Simulation summary

compound & symmetry & system & functional & remark & result & measured \\
\hline
WTaSe$_4$ & - & free-standing 2D crystal & PBEsol & - & N(E) within ~0.2 eV of E$_F$ 0.558 states/eV per atom & - \\
Ni6CuAl & P4/mmm & +1.8% shear strain between [001] and [110] & EAM (force field) & - & total energy per atom referenced to zero strain 1.054 meV/atom; τ 1.620 GPa & - \\
orthorhombic Nb$_2$HfPb$_3$O$_9$ & Cmmm & - & BLYP & - & V/N 14.4 Å3/atom & - \\
double perovskite RuLa$_2$LiO$_6$ & - & ε$_{biax}$ = +1.5% in the (100) plane, all other strains zero & PET-OMat-S (machine-learned potential) & not the ground state & total energy per atom referenced to zero strain 3.938 meV/atom; mean in-plane stress σ$_∥$ (positive = tensile) 3.227 GPa & - \\
Zn2NI & P3m1 & - & PBE+D3(BJ) & doubtful: the gap is so narrow that the bands may be inverted & CBM effective mass 0.05 m_0 & - \\
tetragonal ZrAl$_2$BaO$_6$ & P4/mmm & - & MACE-MPA-0 (machine-learned potential) & - & elastic modulus C$_{44}$ 125.8 GPa; Poisson's ratio (Voigt–Reuss–Hill average) 0.241; aggregate compressional wave velocity V$_P$ 7.459 km s⁻¹; aggregate shear-wave velocity V$_S$ 4.355 km s⁻¹; θ$_D$ from elastic constants 649.1 K & - \\
rhombohedral SnSi$_4$C$_5$ & R3m & - & GFN1-xTB (tight binding) & - & theoretical energy band gap 1.97 eV & - \\
hexagonal aluminum nitride & P6$_3$/mmc & - & HSE06@PBE & - & theoretical energy band gap 2.94 eV & AlN (wurtzite, P63mc): band gap 6.28 eV (300 K) \\
cubic CuNi$_2$Ti & Fm$\bar{3}$m & - & PBEsol & - & formation energy per atom -0.30 eV per atom & - \\
rhombohedral MnCaLi$_3$As$_3$ & R$\bar{3}$ & - & r2SCAN & doubtful: the gap is so narrow that the bands may be inverted & CBM effective mass 1.28 m_0 & - \\
tetragonal barium iron niobate & P4/mmm & - & MACE-MPA-0 (machine-learned potential) & - & V/N 14.0 Å3/atom & - \\
orthorhombic Ta$_5$W$_3$ & Cmm2 & fixed W$_3$Mo$_5$ cell & r2SCAN & - & average nearest-neighbour interatomic distance 2.704 Å; ⟨d⟩ from the Ta site to its 8 NNs 2.751 Å & - \\
orthorhombic nickel germanide & - & +2% biaxial strain parallel to (010) & PET-OMAD-S (machine-learned potential) & - & V/N 13.2 Å3/atom & unstrained NiGe (Pnma): volume 13.40 Å³/atom (diffraction) \\
In2PN & P-4m2 & - & LAK & - & formation energy per atom -0.17 eV per atom & - \\
rhombohedral Ge$_2$C$_3$ & R$\bar{3}$m & - & r2SCAN & doubtful: it includes the strain energy of another functional's geometry & formation energy per atom 0.75 eV per atom & - \\
PbTi2SnO6 & P4/mmm & at 3 GPa & r2SCAN & - & a-axis length 3.906 Å; c-axis length 7.811 Å; density 7.214 g/cm3; average nearest-neighbour interatomic distance 2.111 Å; shortest O–neighbor distance in the first coordination shell 1.942 Å; maximum first-shell bond length around oxygen 1.963 Å & - \\
BaAgAs & P63/mmc & +1.5% biaxial strain in the (10-10) plane & mBJ & - & theoretical direct gap E$_g$,dir 0.507 eV & - \\
Hf2CoNiSi2 & R3m & +1% uniaxial strain along [0001] & PET-OMat-S (machine-learned potential) & - & V/N 16.1 Å3/atom & - \\
hexagonal diamond Si & P63/mmc & - & r2SCAN & without LO-TO splitting & highest phonon wavenumber at q = 0 (without LO–TO splitting) 515 cm⁻¹ & highest zone-centre phonon 516 cm⁻¹ (4-layer polytype, powder, Raman at room temperature) \\
orthorhombic Fe$_3$Pd$_3$CoMn & Pmm2 & - & PW91 & - & N(E) within ~0.2 eV of E$_F$ 0.892 states/eV per atom; spin polarization ratio near the Fermi energy -65.83 %; largest single-site spin moment (m$_{max}$) 3.668 Bohr magnetons & - \\
tetragonal YScN$_2$ & P4/mmm & - & MACE-MPA-0 (machine-learned potential) & - & formation energy per atom -1.77 eV per atom & - \\
PbTaSbO6 & F-43m & - & LAK & doubtful & harmonic mean of the directional hole effective masses 1.624 m_0 & - \\
hexagonal zirconium carbide & P6$_3$mc & - & PBEsol & without LO-TO splitting & highest phonon wavenumber at q = 0 (without LO–TO splitting) 656 cm⁻¹ & - \\
CdNi3O4 & Pm-3m & -0.5% uniaxial strain along [111] & PBEsol & doubtful & net magnetization 0.20 μ_B/atom & - \\
rhombohedral Ge$_2$BiGaTe$_5$ & R3m & - & PET-OMat-S (machine-learned potential) & doubtful: it includes the strain energy of another functional's geometry & formation energy per atom -0.14 eV per atom & - \\
tetragonal Hf$_2$Ba$_2$N$_3$F$_3$ & P$\bar{4}$m2 & - & PBE & - & V/N 15.8 Å3/atom & - \\
rhombohedral TaNaN$_2$ & R$\bar{3}$m & +1.5% biaxial strain parallel to (0001) & PET-OMat-S+D3(BJ) (machine-learned potential) & - & V/N 12.0 Å3/atom & - \\
zinc-blende ZnS & F-43m & - & PBE & - & theoretical energy band gap 2.23 eV & band gap 3.6 eV (sphalerite, at Γ) \\
InGaTe2 & P-6m2 & - & PBE+D3(BJ) & - & formation energy per atom -0.27 eV per atom & - \\
monoclinic In$_8$P$_3$As$_2$Sb$_3$ & Pm & - & TPSS & doubtful: it includes the strain energy of another functional's geometry & formation energy per atom -0.11 eV per atom & - \\
rhombohedral CuK$_4$As$_2$ & R$\bar{3}$m & - & LAK & - & net magnetization 0.14 μ_B/atom & - \\
tetragonal CdSnO$_2$ & P4mm & - & optB88-vdW & - & V/N 18.2 Å3/atom & - \\